First-principles data

HSE06 hybrid DFT predicts that LaEuMn₂O₆ in P4/mmm has a net moment of 1.40 μB per atom.
r2SCAN meta-GGA gives Zr₂TiPd₂Ni₂As₄ in Pm (biaxial ε_∥ = -1.5%, (001) plane) a longest distance from Ni to its first shell of neighbours of 2.849 Å and a strain normal to the (001) plane of 1.249 %.
DFT (PBEsol) predicts that Hg2Cd3S3Se2 in R3m has an energy of formation of -0.42 eV per atom.
SevenNet-l3i5 (machine-learned potential) predicts that Al7As4Sb3 in R3 has a lowest optical phonon at the zone centre (negative if imaginary) of 73.75 cm⁻¹.
HSE06 hybrid DFT gives m-LaNbO₄ (remark: doubtful: the cell's symmetry or starting geometry may have kept it from a lower structure) a volume of 14.1 Å³ per atom. Experiment gives LaNbO4 (C2/c) a volume of 13.85 Å³/atom (diffraction).
HSE06 hybrid DFT gives BaSr₃S₄ in P4/mmm a calculated smallest direct gap of 3.234 eV.
MS-PBEl predicts that 1T-TiSe₂ (at a pressure of 0.5 GPa) has a density of states within about 0.2 eV of the Fermi level of 0.234 states/eV per atom and a mean Fermi velocity of 3.403 10⁵ m/s.
DFT (PBEsol) predicts that Mg₂NiGaO₆ in R3 (biaxial ε_∥ = -0.5%, (0001) plane) has a volume of 9.5 Å³ per atom.